Simulation summary

- Hg₄SSe₂Te (Cmmm, No. 65), in the unit cell of Eu₄SSe₂Te: HSE06 hybrid DFT density of states within about 0.2 eV of the Fermi level 0.549 states/eV per atom
- α-PbO2 (Pbcn): r2SCAN meta-GGA volume 13.7 Å³/atom [experiment: volume = 13.49 Å³/atom (diffraction)]
- Ta₃C₂S (P6₃/mmc, No. 194): WC density of states within about 0.4 eV of the Fermi level 0.331 states/eV per atom
- scandium indium gallium nitride (Sc₂InGaN₄) (Cmmm, No. 65), +3.6% (100) biaxial strain: PET-MAD-S 1.6+D3(BJ) (machine-learned potential) volume 11.8 Å³/atom
- Ga₃PAs₂ (P3m1, No. 156): PBEsol on HSE06 bands + SOC hole mobility at 300 K (in the basal plane) 696.8 cm²/(V s), hole mobility at 300 K (along c) 202.8 cm²/(V s), hole mobility at 300 K (along the stress) 202.8 cm²/(V s), hole mobility at 300 K (across the stress, on average) 696.8 cm²/(V s)
- calcium magnesium phosphide (CaMg₂P₂) (P3̄m1, No. 164): B3PW91 calculated smallest direct gap 3.574 eV
- InAlN2 (Pmm2): DFT-LDA volume 12.5 Å³/atom
- HfZrPd4 (F-43m): vdW-DF formation energy -0.45 eV/atom